rVV10 gives InSb (P4/nmm) (on the lattice of InBi) (remark: without LO-TO splitting) a highest optical phonon frequency at Γ of 131 cm^-1. Experimentally, unstrained InSb (zincblende, F-43m) has a highest zone-centre phonon of 179.6 cm⁻¹ (300 K, polarized micro-Raman).
DFT-r2SCAN predicts that NaZnSb (P63/mmc) (remark: without LO-TO splitting) has a highest optical phonon frequency at Γ of 221 cm^-1.
EAM (force field) gives NiPtAl2 (Fm-3m) (remark: without LO-TO splitting) a highest optical phonon frequency at Γ of 258 cm^-1.
CHGNet 0.3.0+D3(BJ) (machine-learned potential) predicts that ordered In$_{1.5}$Al$_{0.5}$S$_{3}$ (Cm) (remark: without LO-TO splitting) has a highest optical phonon frequency at Γ of 480 cm^-1.
BEEF-vdW predicts that ordered Rb$_{3}$Au$_{2}$Br$_{0.5}$Cl$_{0.5}$ (I4/mmm) (remark: without LO-TO splitting) has a highest optical phonon frequency at Γ of 105 cm^-1.
DFT-PBEsol gives LaYMo$_{2}$N$_{6}$ (Pm) (uniaxial [001] strain of +1.2%) (remark: without LO-TO splitting) a highest optical phonon frequency at Γ of 928 cm^-1.
DFT-HSE06 predicts that PbB$_{2}$GeO$_{6}$ (R-3) (remark: without LO-TO splitting) has a highest optical phonon frequency at Γ of 1255 cm^-1.
DFT-PBEsol predicts that In$_{7}$N$_{3}$Sb$_{4}$ (R3) (remark: without LO-TO splitting) has a highest optical phonon frequency at Γ of 478 cm^-1.
DFT (LDA) gives chalcopyrite CuAlSe2 (I-42d) (+2.25% uniaxial strain along [110]) (remark: without LO-TO splitting) a highest optical phonon frequency at Γ of 361 cm^-1.
DFT-HSE06 predicts that Cr3Ge (Pm-3m) (remark: without LO-TO splitting) has a highest optical phonon frequency at Γ of 306 cm^-1.
PET-OMAD-S+D3(BJ) (machine-learned potential) gives AlInSbBi (Pmm2) (-0.8% (010) biaxial strain) (remark: without LO-TO splitting) a highest optical phonon frequency at Γ of 307 cm^-1.
DFT-PBEsol predicts that Lu2ZrRh (P4/mmm) (on the lattice of Hf2ZrRh) (remark: without LO-TO splitting) has a highest optical phonon frequency at Γ of 161 cm^-1.
DFT (LDA) gives SnI$_{2}$ (P3m1) (remark: without LO-TO splitting) a highest optical phonon frequency at Γ of 160 cm^-1.
DFT-PBEsol gives ordered Cd$_{0.8}$Zn$_{0.2}$S$_{0.6}$Se$_{0.4}$ (R3m) (remark: without LO-TO splitting) a highest optical phonon frequency at Γ of 315 cm^-1.
DFT-r2SCAN predicts that Ni$_{3}$AgAu$_{2}$In$_{6}$ (R-3) (+4.5% equibiaxial strain in (0001), other strain components zero) (remark: without LO-TO splitting) has a highest optical phonon frequency at Γ of 203 cm^-1.
DFT-r2SCAN gives Sc$_{2}$InN$_{3}$ (C2/m) (remark: without LO-TO splitting) a highest optical phonon frequency at Γ of 620 cm^-1.
DFT (LDA) predicts that TaNi$_{2}$Si$_{2}$ (I4/mmm) (remark: without LO-TO splitting) has a highest optical phonon frequency at Γ of 582 cm^-1.
DFT-PBEsol gives MgPdF$_{6}$ (Fm-3m) (remark: without LO-TO splitting) a highest optical phonon frequency at Γ of 654 cm^-1.
MACE-MPA-0 (machine-learned potential) gives KAgTl$_{2}$O$_{2}$ (Cm) (remark: without LO-TO splitting) a highest optical phonon frequency at Γ of 352 cm^-1.
DFT-PBEsol predicts that AgCu$_{2}$SbO$_{4}$ (I-42m) (remark: without LO-TO splitting) has a highest optical phonon frequency at Γ of 549 cm^-1.
HISS predicts that IrAl$_{5}$ (Pmmm) (+0.8% (010) biaxial strain) (remark: without LO-TO splitting) has a highest optical phonon frequency at Γ of 412 cm^-1.
PET-OMat-S (machine-learned potential) gives cubic TiS2 (Fd-3m) (remark: without LO-TO splitting) a highest optical phonon frequency at Γ of 355 cm^-1.
r²SCAN+D3(BJ)-ATM predicts that CsCN (Pmmn) (remark: without LO-TO splitting) has a highest optical phonon frequency at Γ of 2139 cm^-1.
rVV10 predicts that ordered W$_{0.25}$Mo$_{0.75}$S$_{1.5}$Te$_{0.5}$ (P3m1) (remark: without LO-TO splitting) has a highest optical phonon frequency at Γ of 430 cm^-1.